Calculated properties

1. hexagonal PbHgOs4 (#187): PBE net magnetization 0.27 μ_B/atom
2. Mn (Im-3m): PBEsol (remark: not the ground state) net magnetization 0.70 μ_B/atom
3. tetragonal TiScLa2O6 (#123), at 1.5 GPa: PBE (remark: doubtful) net magnetization 0.05 μ_B/atom
4. rhombohedral SrSb2Cr2O8 (#148): PBE+U net magnetization 0.46 μ_B/atom
5. rhombohedral CoAl (#166): PBE net magnetization 0.31 μ_B/atom
6. gamma-FeTiH2 (#65), (001) plane strained biaxially by -0.8%: PBE net magnetization 0.04 μ_B/atom
7. trigonal ReMoSe3Te (#156), at 6 GPa: LDA (VWN) net magnetization 0.00 μ_B/atom
8. hexagonal AlCuCo2 (#187): PBE net magnetization 0.55 μ_B/atom
9. monoclinic Mn3MoO8 (#10), (001) plane strained biaxially by -2%: PBE net magnetization 0.24 μ_B/atom
10. monoclinic ordered Ba0.75Sr0.25NiF4 (#8): r2SCAN net magnetization 0.00 μ_B/atom
11. trigonal VWS2Te2 (#156), (0001) plane strained biaxially by +4.5%: PBE+D3(BJ) net magnetization 0.12 μ_B/atom
12. rhombohedral Os2LiNa2O6 (#148): r2SCAN net magnetization 0.08 μ_B/atom
13. MnCO3 (R-3c), at 5 GPa: PBEsol net magnetization 1.00 μ_B/atom
14. Heusler GaCo2Mn (#225): LDA net magnetization 1.04 μ_B/atom; vs experiment: net moment = 1.02 μB/atom (at 5 K, by SQUID magnetometry, on a single crystal)
15. VMoSe4 (P-6m2): r2SCAN+rVV10 net magnetization 0.16 μ_B/atom
16. Ti4Co7Al6 (Im-3m): PBE net magnetization 0.14 μ_B/atom
17. tetragonal Sr2FeNbO6 (strontium iron niobate) (#123), ε_biax = +4.5% in the (110) plane, all other strains zero: r2SCAN net magnetization 0.47 μ_B/atom
18. trigonal AlAgCo (#156), (0001) plane strained biaxially by +0.8%: PBE net magnetization 0.35 μ_B/atom
19. trigonal NiCr3As4 (#164): r2SCAN net magnetization 1.27 μ_B/atom
20. hexagonal VLi8O5F (#173): r2SCAN net magnetization 0.13 μ_B/atom
21. trigonal Co7Ir3 (#156), at 2.5 GPa: PBEsol (remark: doubtful: the run may have ended in a false, metastable or unconverged electronic or spin state) net magnetization 1.00 μ_B/atom
22. orthorhombic CuNiCo (#44): PBEsol net magnetization 0.74 μ_B/atom
23. orthorhombic Ta2MnCdO7 (#46): r2SCAN net magnetization 0.00 μ_B/atom
24. orthorhombic Pd4CoFe (#62): PBE net magnetization 1.03 μ_B/atom
25. RuBiO3 (Pm-3m): PBE net magnetization 0.22 μ_B/atom
26. orthorhombic FeAgF4 (#65): PBEsol net magnetization 0.00 μ_B/atom
27. trigonal Mn2SrAs2 (#164): PBE (remark: not the ground state) net magnetization 1.38 μ_B/atom
28. hexagonal MnTe (manganese telluride) (#194), at 6 GPa: PBE net magnetization 0.00 μ_B/atom
29. VSnSe4, sheet, -0.8% biaxial strain in its plane: PBEsol (remark: doubtful) net magnetization 0.00 μ_B/atom
30. antifluorite potassium hexabromorhenate, (001) plane strained biaxially by +2.4%: PBE (remark: not the ground state) net magnetization 0.33 μ_B/atom
31. orthorhombic VCuSSe (#25): WC net magnetization 0.50 μ_B/atom
32. corundum-type vanadium sesquioxide, FM state: WC net magnetization 0.45 μ_B/atom